Cs2CdCl3I (I4mm) by DFT-PBEsol → static dielectric constant 9
Ir6Zn3ZrAl2 (Immm), +1.5% equibiaxial strain in (100) by PET-OMat-S (machine-learned potential) → volume 15 Å³ per atom
tetragonal perovskite SnTiO3 (P4mm) by MACE-MPA-0+D3(BJ) (machine-learned potential) → volume 14 Å³ per atom
Mg3Sc2Os (P4/mmm) by LDA (VWN) → computed band gap 0.0 eV
MgZn6O7 (R3m) by DFT-PBEsol → elastic Debye temperature 407.2 K
AuGa5 (P-62m) by DFT-r2SCAN (remark: without LO-TO splitting) → highest zone-center phonon frequency 166 cm⁻¹
CaTaO3 (Imma) by HSEsol → volume 12 Å³ per atom
NiGe2 (Pnnm) by HISS → computed band gap 0.0 eV
K3In2Br5 (I4/mmm) by r2SCAN+SOC → formation energy -1.6 eV per atom
RbRhSe2 (R3m) by GW (G0W0 from r2SCAN) → computed smallest direct gap 1.706 eV
W3NbC2N2 (Pmm2) by DFT-PBEsol → volume 10 Å³ per atom
Pd3In (R-3m) by DFT-r2SCAN → lattice constant a 5.659 Å, lattice constant c 6.916 Å, density 11.28 g/cm³, mean distance to the nearest neighbour 2.825 Å, mean distance from In to its 12 nearest neighbours 2.827 Å
FeCuN (P4/nmm) by DFT-r2SCAN (remark: doubtful) → volume 10 Å³ per atom
KNaCdSe2 (I-4m2) by DFT-r2SCAN → volume 28 Å³ per atom
Ag4SnSb (P4mm) by HISS → density of states within about 0.4 eV of the Fermi level 0.263 states/eV per atom
AlB2 (P6/mmm), -0.5% uniaxial strain along [0001] by DFT-r2SCAN → mean transverse strain -0.024 %
Mg2Cd3SeTe4 (R3m), +0.8% biaxial strain in the (10-10) plane by DFT-PBEsol → energy relative to the unstrained cell 0.757 meV/atom, mean in-plane stress, positive in tension 0.466 GPa
BaAs2 (C2/c) by DFT-HSE06 → volume 29 Å³ per atom [observed: BaAs2 (Pc): volume = 28.99 Å³/atom (diffraction)]
Ti4Co2Al3Ga3 (I4/mmm) by SOGGA (remark: doubtful) → formation energy -0.5 eV per atom
NbIrAgPt (Pmmm), in the NbIrRhPt lattice by WC → density of states within about 0.2 eV of the Fermi level 1.060 states/eV per atom, mean Fermi velocity 2.959 10⁵ m/s
TiTaSi (I4/mmm) by DFT-r2SCAN → density of states within about 0.4 eV of the Fermi level 0.554 states/eV per atom, highest zone-centre vibration of the computed cell 384.1 cm⁻¹
BeZnSe2 (P3m1), -4.5% strain along [0001], no Poisson relaxation by OFR2 → energy relative to the unstrained cell 20.81 meV/atom, uniaxial stress, positive in tension -7.717 GPa
Li5Pt (P-62m) by DFT-r2SCAN → lowest optical phonon at the zone centre (negative if imaginary) 128.6 cm⁻¹
MgPdTe (F-43m) by v2-sregTM → density of states within about 0.2 eV of the Fermi level 0.062 states/eV per atom